Simulation summary

formula & symmetry & system & functional & remark & work function [eV] & measured \\
\hline
orthorhombic SrLa$_{7}$ & Immm & (100) facet, 9.2-Å-thick slab & r²SCAN & - & 2.8 & - \\
B1 InSe & - & (001) facet, 14.5-Å-thick slab & r²SCAN & - & 4.3 & InSe (R3m): work function = 4.5 eV ((001) face, XPS secondary-electron cutoff) \\
tetragonal NbNi$_{2}$Si$_{2}$ & I4/mmm & (100) facet, 5.4-Å-thick slab & PBEsol & - & 4.8 & - \\
rhombohedral SrNi$_{2}$Ge & R$\bar{3}$m & (11$\bar{2}$0) facet, 6.1-Å-thick slab & PBEsol & - & 3.5 & - \\
cubic NbNiCuAl & F$\bar{4}$3m & (110) facet, 6.3-Å-thick slab & MGGAC & - & 4.7 & - \\
hexagonal ZrNbW$_{2}$N$_{4}$ & P$\bar{6}$m2 & (11$\bar{2}$0) facet, 5.9-Å-thick slab & vdW-DF-cx & - & 3.7 & - \\
PtSSe & - & Cl atom occupying a Se lattice site (ClSe) in a sheet, 1 out of 12 & mBEEF & doubtful & 5.2 & - \\
tetragonal ZrAg$_{2}$In & P4mm & (110) facet, 9.0-Å-thick slab & r²SCAN+D3(BJ)-ATM & - & 4.0 & - \\
cubic CaTl$_{3}$ & Pm$\bar{3}$m & (311) facet, 8.6-Å-thick slab & HSE06 & - & 3.2 & - \\
Pd2Au2Ag3 & C2/m & (110) surface, 11.0 Å film & r²SCAN & - & 4.7 & - \\
TaSe2 & Cmce & sheet, 1 layer & LDA & - & 5.6 & TaSe2 (P63/mmc): work function = 5.5 eV (film, 4 layers, in-situ ultraviolet photoemission) \\
hexagonal Co$_{3}$PdNi$_{2}$ & P$\bar{6}$m2 & (11$\bar{2}$0) facet, 5.1-Å-thick slab & vdW-DF2 & - & 4.9 & - \\
ZrRhCuIn & - & film, in (110) orientation,, slab thickness of about 9 Å & LDA & - & 3.9 & - \\
tetragonal NbCu$_{2}$ & I4/mmm & (101) facet, 10.5-Å-thick slab & r²SCAN & - & 4.4 & - \\
tetragonal VNi$_{2}$Al & P4/mmm & (110) facet, 3.7-Å-thick slab & HSE06 & doubtful: the cells may be in different spin or electronic states, so their differences needn't come from the stated change & 4.3 & - \\
tetragonal FePt$_{2}$Ga & I4/mmm & (100) facet, 7.8-Å-thick slab & SCAN+rVV10 & - & 5.1 & - \\
tetragonal TiRu$_{5}$Si$_{4}$ & P4/mmm & (110) facet, 6.2-Å-thick slab & HSE06 & - & 4.8 & - \\
La5IrGa2 & Pbam & (010) surface, 18.1 Å film & r²SCAN & - & 2.7 & - \\
tetragonal HfNiSi$_{2}$ & P4/nmm & (100) facet, 14.6-Å-thick slab & TM & - & 4.4 & - \\
tetragonal PtSi & I4/mcm & (100) facet, 8.2-Å-thick slab & HSE06 & - & 4.6 & PtSi (Pnma): work function = 4.97 eV \\
FeCo$_{4}$ & - & film, in (0001) orientation,, approximately 8 Å thick, {111} in cubic notation, with platinum replacing the outermost cobalt & LDA & - & 5.1 & - \\
cubic WPt$_{12}$ & Im$\bar{3}$ & (001) facet, 7.4-Å-thick slab & BLYP & - & 5.2 & - \\
trigonal Ta$_{2}$NbWC$_{2}$ & P3m1 & (11$\bar{2}$0) facet, 7.7-Å-thick slab & LDA & - & 4.0 & - \\
Sc4C2SbTe & P-6m2 & (11-20) surface, 8.6 Å film & r²SCAN+SOC & - & 3.9 & - \\